Task: estimate the PBEsol result for a neutral iron antisite on the manganese site (FeMn) in MnFe2Al in I4/mmm (calculated in a cell of 32 atoms).
Answer: cell spin magnetic moment 1.033 μ_B and maximum local spin moment 2.299 μ_B

Task: estimate the revPBE result for W2ReO9 in P-3m1.
Answer: electronic DOS in a window of about ±0.4 eV centered on the Fermi energy 0.142 states/eV per atom

Q: What does r2SCAN give for zircon-type ScAsO4 in I41/amd?
A: The volume is 11.6 Å3/atom.

Q: What does PET-OMAD-S (machine-learned potential) give for ordered Ta0.5Nb0.5N in C2?
A: The formation enthalpy is -1.29 eV atom⁻¹.

Q: What does rev-vdW-DF2 give for ordered W0.75Mo0.25S1.25Te0.5Se0.25 in Pm?
A: The mixing enthalpy with respect to Pm W3MoS5Se3 and Pm W3MoS5Te3 is 5.259 meV atom⁻¹.

Q: What does rev-vdW-DF2 give for GaCCl in P-3m1?
A: The formation enthalpy is -0.18 eV atom⁻¹.

Q: What does PBEsol give for cubic Co3O4?
A: The maximum local spin moment is 2.136 μ_B.
When Co3O4 (Fd-3m) is measured, the ordered moment is 3.26 μB (spinel, powder, for Co, 4.2 K, neutron diffraction).

Q: What does LDA give for a chlorine dopant on a selenium site (ClSe) in a sheet of MoSSe (Cl doping level: 12.5%)?
A: The ionisation energy is 4.34 eV.

Q: What does PBE give for neutral nitrogen in an interstitial position (N_i) in Cd2Al3CrS8 in R-3m (calculated in a cell of 28 atoms)?
A: The cell spin magnetic moment is 5 μ_B and the maximum local spin moment is 2.623 μ_B.

Task: estimate the PBE result for BeZnO2 (110) in I-42d (film 9.1 angstroms in thickness).
Answer: calculated band gap 2.67 eV

Q: What does PBE0 give for ordered Mg0.5Zn0.5Te in P-4m2 (remark: doubtful: it includes the strain energy of another functional's geometry)?
A: The mixing enthalpy with respect to F-43m ZnTe and F-43m MgTe is 13.38 meV atom⁻¹.

Task: estimate the SevenNet-0 (machine-learned potential) result for the (010) surface of InGaS2Te in Imm2 (15.0 Å film).
Answer: specific surface energy 0.32 J/m²

Q: What does PET-OMAD-S (machine-learned potential) give for AuCu2Sn in Ama2?
A: The formation enthalpy is -0.03 eV atom⁻¹.

Q: What does SevenNet-l3i5 (machine-learned potential) give for CsAgO in I4/mmm?
A: The polycrystalline shear modulus in the Voigt-Reuss-Hill approximation is 8.52 GPa, the VRH-averaged elastic modulus E is 22.71 GPa, the second-order elastic constant C11 is 36.90 GPa, the second-order elastic constant C12 is 15.05 GPa, the second-order elastic constant C13 is 14.88 GPa and the second-order elastic constant C33 is 39.33 GPa.

Task: estimate the LDA result for BaPb3 (0001) in R-3m (film 22.6 angstroms in thickness).
Answer: electronic DOS in a window of about ±0.2 eV centered on the Fermi energy 0.495 states/eV per atom

Q: What does r2SCAN give for NbWAl6 in Cmmm (remark: doubtful)?
A: The electronic DOS in a window of about ±0.4 eV centered on the Fermi energy is 0.312 states/eV per atom.

Q: What does r2SCAN give for Rb substituting for K (10-fold site) in K4HgP2 in R-3m (1 in 16)?
A: The calculated largest spacing between adjacent energy levels near the Fermi level is 1.279 eV and the calculated E_LUMO − E_HOMO is 1.279 eV.

Q: What does PBEsol give for In2ScAlAs4 (11-20) in P3m1 (film 10.6 angstroms in thickness)?
A: The specific surface energy is 0.58 J/m².

Q: What does MACE-MPA-0 (machine-learned potential) give for Cu substituting for Hg in HgTe in F-43m (1 in 16)?
A: The energy of substitution is 0.12 eV.

Q: What does PBEsol+D3(BJ) give for a two-dimensional crystal of Zn2PBr in P3m1 (layer count 3)?
A: The E_vac − E_CBM is 4.09 eV.

Q: What does WC give for Cu3AgO2 in R-3m?
A: The effective mass of electrons is 1.03 m₀.

Task: estimate the PET-MAD-S 1.6 (machine-learned potential) result for D023 ZrAl3 in I4/mmm.
Answer: volume 17.3 Å3/atom
In experiments on it, the volume is 17.26 Å³/atom (diffraction).

Task: estimate the PET-MAD-S 1.6 (machine-learned potential) result for ordered Mg0.5Hg0.5S0.25Te0.75 in Pmm2.
Answer: formation enthalpy -0.70 eV atom⁻¹

Q: What does PBEsol give for ordered Sb2S1.5Te1.5 (010) in C2/m (film 6.1 angstroms in thickness)?
A: The E_vac − E_CBM is 4.46 eV.

Task: estimate the PBEsol result for InAlO3 (010) in Cc (film 9.1 angstroms in thickness).
Answer: specific surface energy 1.29 J/m²

Q: What does PBE0@PBE give for the (010) surface of orthorhombic MgSiN2 in Pna21 (12.9 Å film)?
A: The ionisation energy is 6.80 eV.

Q: What does PBE+D3 give for an arsenic dopant on an antimony site (AsSb) (next to 2 Ga and 2 In) in In2GaSb3 in Cm (1-in-15 replacement) (remark: doubtful: it includes the strain energy of another functional's geometry)?
A: The energy of substitution is -0.14 eV.

Q: What does r²SCAN+rVV10 give for a two-dimensional crystal of CeTe3 in Cmcm (1 monolayer)?
A: The work function φ is 4.86 eV.

Q: What does PBEsol give for a manganese dopant on a chromium site (MnCr) in TiCrP in P-62m (1-in-9 replacement)?
A: The electronic DOS in a window of about ±0.4 eV centered on the Fermi energy is 0.535 states/eV per atom.

Task: estimate the PBE result for a selenium dopant on a phosphorus site (SeP) in ordered InAs0.75P0.25 in P-43m (1-in-4 replacement) (remark: doubtful).
Answer: energy of substitution -0.46 eV

Q: What does PBE+D3 give for a silicon dopant on a gallium site (SiGa) in ordered Al0.6Ga0.4N in R-3m (Si doping level: 25%) (remark: doubtful: the run may have ended in a false, metastable or unconverged electronic or spin state)?
A: The calculated largest spacing between adjacent energy levels near the Fermi level is 0.340 eV.
In experiments on Al0.6Ga0.4N (alloy, P63mc), the band gap is 5.0 eV (film, 10 K, band-edge photoluminescence peak).

Q: What does rev-vdW-DF2 give for PtNi2Al3 (100) in Cmmm (film 8.3 angstroms in thickness)?
A: The work function φ is 5.04 eV.